Computed values

With Stillinger-Weber (force field), we obtain for Cd5HgZn2Te8 (P3m1) a modulus of rigidity (Hill average) of 19.35 GPa, a VRH Young's modulus of 50.88 GPa, a stiffness matrix element C11 of 76.12 GPa, a stiffness matrix element C12 of 34.30 GPa, a stiffness matrix element C13 of 29.49 GPa and a stiffness matrix element C33 of 72.87 GPa.
Calculations on stannite-type Cu₂S₄SnZn with B3PW91 yield a V/N of 20.3 Å³/atom. Experiment gives Cu2S4SnZn (I-4) a volume of 20.02 Å³/atom (293 K, diffraction).
Calculations on Br₂CdCl₂Cs₂ (#139) with DFT-PBEsol yield a V/N of 34.6 Å³/atom.
With PET-OMat-S (machine-learned potential), we obtain for BeMg₃STe₃ (#160) a modulus of rigidity (Hill average) of 16.92 GPa, a VRH Young's modulus of 44.81 GPa, a stiffness matrix element C11 of 68.72 GPa, a stiffness matrix element C12 of 34.88 GPa, a stiffness matrix element C13 of 25.82 GPa and a stiffness matrix element C33 of 72.52 GPa.
Calculations on In3Al2GaP6 (C2/m) with BLYP yield a N(E) within ~0.4 eV of EF of 0.526 states/eV per atom.
Calculations on Ca₂GeHg₂Si (#187) with DFT (LDA) yield a stiffness matrix element C33 of 55.85 GPa, a stiffness matrix element C44 of 32.11 GPa, a polycrystalline Poisson's ratio ν (Hill average) of 0.250, an aggregate compressional wave velocity VP of 3.787 km s⁻¹, a vt (polycrystal) of 2.185 km s⁻¹ and an elastic Debye temperature θD of 256.3 K.
With r²SCANh, we obtain for CdCu₂GeS₂Se₂ (#1) a V/N of 21.4 Å³/atom.
With DFT-PBEsol, we obtain for beta′-MoO₃ (#14) a calculated E_gap of 1.35 eV. When MoO3 (α) is measured, the band gap is 3.0 eV (approximate, reported values vary from 2.7 to 3.2 eV).